ZnTe [P6_422]
functional: GW (G0W0 from LDA)
calculated band gap: 0.95 eV
experimental value: ZnTe (cubic, F-43m): band gap 2.2 eV (298 K)

AlCoPtRu2 [I4mm]
functional: GGA-PBE
remark: doubtful: it relaxed to a cell whose proportions differ from the given one's by over 8%
volume: 13.6 A^3/atom

MoTaN2 [P-3m1]
functional: GGA-PBE
density of states within about 0.2 eV of the Fermi energy: 0.404 states/eV per atom
average Fermi velocity: 6.003 10⁵ m/s

Fe3GeS4O [P-6m2]
functional: PET-OMat-S (machine-learned potential)
G_VRH: 14.70 GPa
Hill Young's modulus E_H: 41.36 GPa
single-crystal elastic constant C11: 88.03 GPa
single-crystal elastic constant C12: 67.22 GPa
single-crystal elastic constant C13: 43.39 GPa
single-crystal elastic constant C33: 198.4 GPa

AlScY2O6 [P-6m2]
functional: GGA-PBEsol
remark: without LO-TO splitting
top zone-centre optical mode: 823 cm-1

Ti3Nb3C2N4 [P3m1]
functional: revPBE
remark: doubtful
density of states within about 0.4 eV of the Fermi energy: 0.360 states/eV per atom

AlGa3Au2P6 [Cm]
functional: PET-OMat-S (machine-learned potential)
G_VRH: 25.38 GPa
Hill Young's modulus E_H: 68.01 GPa
Poisson's ratio ν_H in the Hill approximation: 0.340
polycrystalline P-wave velocity: 4.405 km/s
aggregate shear-wave velocity V_S: 2.170 km/s
Debye temperature from elastic constants: 263.1 K

cubic PbZrO3 [Pm-3m]
functional: GGA-PBE
remark: doubtful
ρ: 7.893 g/cm3
experimental value: density 7.9826 g/cm³ (cubic perovskite, 520 K, X-ray density from lattice constant)

cubic LaAlO3 [Pm-3m]
functional: GGA-PBEsol
energy relative to the Imma phase: 5.41 meV/atom

wurtzite H4NF, +1% (0001) biaxial strain
functional: DFT-LDA
a-axis length: 4.385 Å
length of lattice vector c: 6.941 Å
ρ: 1.064 g/cm3
mean NN distance: 1.147 Å
minimum first-shell distance around H: 1.059 Å
longest center-to-vertex distance in the H coordination polyhedron: 1.060 Å
experimental value: unstrained H4NF (P63mc): a = 4.436, c = 7.158 Å (diffraction); unstrained H4NF (solid, P63mc): density 1.009 g/cm³ (298 K)

AlGaO3 [R3m], -3% strain applied along the [1-100] axis
functional: PBE+D3(BJ)
E_strained − E_unstrained: 5.533 meV/atom
tension-positive uniaxial stress: -5.839 GPa

InScN2 [Pm]
functional: GGA-PBEsol
formation energy: -0.95 eV per atom

Zr6BSnSi [P-62c]
functional: PET-OMat-S (machine-learned potential)
volume: 19.8 A^3/atom

HfS2, 2D sheet, +2% uniaxial strain along the shortest lattice vector, other dimensions fixed
functional: GGA-PBEsol
calculated band gap: 1.22 eV

AlN [Fm-3m]
functional: PET-OMAD-S (machine-learned potential)
remark: without LO-TO splitting
top zone-centre optical mode: 452 cm-1
experimental value: AlN (F-43m): highest zone-centre phonon 646 cm⁻¹ (film, infrared spectroscopic ellipsometry)

Heusler AlRu2Nb
functional: GGA-PBE
formation energy: -0.65 eV per atom

MoSSe [P3m1]
functional: PBE+D3(BJ)
volume: 18.5 A^3/atom

SnPbBi2O6 [R-3]
functional: rSCAN
formation energy: -1.41 eV per atom

monoclinic WP2, +1% (010) biaxial strain
functional: GGA-PBE
density of states within about 0.2 eV of the Fermi energy: 0.275 states/eV per atom

alpha-quartz GeO2
functional: rigid-ion Morse (force field)
energy relative to the P3121 phase: 0.00 meV/atom

Mo2HfN3 [P6_3/mmc], +1% (11-20) biaxial strain
functional: GGA-PBEsol
density of states within about 0.4 eV of the Fermi energy: 0.337 states/eV per atom
E_strained − E_unstrained: 4.335 meV/atom
mean in-plane normal stress in the tension-positive convention: 6.914 GPa

GaInS2 [I222]
functional: vdW-DF
volume: 26.2 A^3/atom

Ge2ZrSnO6 [R3m]
functional: GGA-PBEsol
volume: 14.0 A^3/atom

Si3C2Ge [P3m1]
functional: PET-MAD-S 1.6 (machine-learned potential)
volume: 13.1 A^3/atom